{"compound": "lautite (CuAsS)", "system": "(301) face", "method": "the study of adsorption in HSE06 (starting from r2SCAN's structures)", "E_ads(S) from HSE06 [eV]": 0.26}
{"compound": "Sr5BeNb36O96", "space_group": "Pm", "method": "DFT-HSE06", "calculated band-gap energy [eV]": 3.7}
{"compound": "Mg17AgAl11", "space_group": "Cm", "system": "(110) surface", "method": "DFT-r2SCAN", "adsorption energy of intact NH3 (r²SCAN) [eV]": -0.90}
{"compound": "MgTi3Co4", "space_group": "R-3m", "system": "(11-20) face", "method": "RPBE", "remark": "on (11−20), with the saddle 0.36 eV below the gas", "dissociative adsorption barrier of gas-phase N2 (RPBE) [eV]": 0.00}
{"compound": "LaNi2Cu3", "space_group": "P6/mmm", "method": "DFT-r2SCAN", "density [g cm⁻³]": 8.44, "energy above the lowest-energy combination of other phases [meV atom⁻¹]": -3, "E_coh [eV per atom]": 4.35, "N(EF) [per eV per atom]": 0.33}
{"compound": "Al2SnO5", "space_group": "Cmcm", "system": "Mg in an interstitial position (Mg_i)", "method": "r2SCAN, against HSE06's band edges", "deepest defect level measured from the nearest band edge [eV]": 0.74}
{"compound": "Ba3AlO5", "space_group": "I4/mcm", "system": "(100) face", "method": "r2SCAN+rVV10", "surface formation energy [J m-2]": 0.9}
{"compound": "CrGeTe3", "space_group": "R-3", "method": "r2SCAN+rVV10", "largest atomic magnetic moment [μ_B]": 3.20, "saturation magnetization [T]": 0.25, "energetic preference for ferromagnetism over the lowest-lying alternative ordering [meV per magnetic atom]": 2, "experiment": "ordered moment 3 μB (layered van der Waals crystal, ferromagnetic, single crystal, for Cr, 10 K, magnetization), saturation moment per atom 0.6 μB (layered van der Waals honeycomb, single crystal, 2 K, isothermal magnetization)"}
{"compound": "Ag2HgGeTe4", "space_group": "I-4", "method": "DFT-HSE06", "calculated band-gap energy [eV]": 0.6}
{"compound": "Ti3VC2Sb2", "space_group": "P3m1", "system": "(0001) face", "method": "DFT-r2SCAN", "remark": "on the first side of (0001), N next to Ti, H to Sb and Ti", "r²SCAN barrier height ΔE‡ for dissociating adsorbed NH3 [eV]": 1.23, "EFS(NH3 dissociation, adjacent fragments, r²SCAN) [eV]": -0.98, "r2SCAN TS energy for NH3 dissociation relative to the gas-phase molecule and clean surface [eV]": -0.299}
{"compound": "LaSF", "space_group": "P4/nmm", "method": "DFT-r2SCAN", "incompressibility [GPa]": 99}
{"compound": "spinel ZnGa2O4", "space_group": "Fd-3m", "method": "DFT-PBEsol", "atomic volume [A^3/atom]": 10}
{"compound": "Ba3SnO5", "space_group": "P4/ncc", "method": "DFT-HSE06", "magnetic moment [μ_B/atom]": 0.0}
{"compound": "PtSnSe", "space_group": "P2_13", "method": "DFT-HSE06", "Nv*K* for holes (HSE06)": 7.1, "smallest principal hole effective mass (HSE06) [mₑ]": 0.30, "maximum effective mass of holes over all directions with the HSE06 hybrid functional [mₑ]": 0.30, "smallest HSE06 direct gap between the top two valence bands near the band edge [eV]": 0.35, "assured hole Fermi surface complexity factor (HSE06)": 7.1, "assured HSE06 hole DOS effective mass [mₑ]": 1.11}
{"compound": "Ag3InGa2Se6", "space_group": "I-4", "system": "interstitial Mg", "method": "the study of a defect in DD-RSH-CAM (with r2SCAN+rVV10's lattice and size correction)", "donor level below the CBM (DD-RSH-CAM) [eV]": 0.14, "distance of the deepest charge transition level from the closer band edge, calculated with DD-RSH-CAM [eV]": 0.14}
{"compound": "MnPtBe2", "space_group": "Fm-3m", "method": "DFT-r2SCAN", "atomic volume [A^3/atom]": 11}
{"compound": "Na2ZnF4", "space_group": "Pbam", "method": "DFT-HSE06", "atomic volume [A^3/atom]": 12}
{"compound": "AuCu3-type YTl3", "space_group": "Pm-3m", "system": "(110) face", "method": "DFT-r2SCAN", "work function Φ [eV]": 3.8}
{"compound": "Li4CoSbO6", "space_group": "C2", "system": "(10-1) surface", "method": "DFT-r2SCAN", "remark": "on (10−1), O next to Sb, H to O and Sb", "r²SCAN barrier height ΔE‡ for dissociating adsorbed H2O [eV]": 0.32, "r2SCAN TS energy for H2O dissociation relative to the gas-phase molecule and clean surface [eV]": -0.46}
{"compound": "Sr7Cu16MgO24", "space_group": "C2", "method": "r2SCAN+U", "magnetic moment [μ_B/atom]": 0.0}
{"compound": "Ca2TaMoO6", "space_group": "P2_1/c", "system": "(001) face, on: anion", "method": "r2SCAN+U", "E_ads(H) on an anion [eV]": 0.03}
{"compound": "ThMoSn2", "space_group": "Pnma", "system": "(210) surface", "method": "r2SCAN+rVV10", "surface formation energy [J m-2]": 0.9}
{"compound": "Bi2MgTiO6", "space_group": "P2_1/c", "method": "DFT-HSE06", "calculated direct band gap [eV]": 3.58, "bandgap calculated with spin–orbit coupling (SOC) [eV]": 2.94}
{"compound": "NaGaTiO4", "space_group": "Pmmn", "method": "r2SCAN+U", "heat of formation [eV per atom]": -2.6}